First-principles data

Formula & Space group & System & Functional & Result & measured \\
\hline
TiTa5C6 & P-3m1 & - & r2SCAN & DOS within ~0.4 eV of EF 0.297 states/eV per atom & - \\
TaNbC2 & P-6 & - & PET-OMat-S (machine-learned potential) & single-crystal elastic constant C44 132.0 GPa & - \\
rhombohedral GeSe & - & +2% biaxial strain in the (0001) plane, other dimensions held & GW (G0W0 from PBE) & computed band gap 0.29 eV & unstrained GeSe (Pnma): band gap = 1.0 eV (single crystal, optical absorption) \\
Cu2PF & P-4m2 & - & revPBE & DOS within ~0.2 eV of EF 0.260 states/eV per atom; ⟨vF⟩ 6.234 10⁵ m/s & - \\
YNb3C3 & P-6m2 & -1.5% biaxial strain in the (0001) plane & PBE & DOS within ~0.2 eV of EF 0.608 states/eV per atom; elastic strain energy 6.818 meV atom⁻¹; average of the two in-plane principal stresses (tension taken as positive) -4.750 GPa & - \\
Mn2PtNi5 & P4/mmm & - & AM05 & volume per atom 11.4 Å^3/atom & - \\
WMo3S8 & Imm2 & -1.2% biaxial strain in the (010) plane & MACE-MPA-0+D3(BJ) (machine-learned potential) & volume per atom 17.5 Å^3/atom & - \\
Mo3InS3 & P63/m & - & PET-OMAD-S (machine-learned potential) & arithmetic mean of the Voigt and Reuss shear moduli 27.57 GPa; Young's modulus (Voigt–Reuss–Hill average) 66.91 GPa; single-crystal elastic constant C11 36.40 GPa; single-crystal elastic constant C12 7.47 GPa; single-crystal elastic constant C13 31.96 GPa; single-crystal elastic constant C33 290.8 GPa & - \\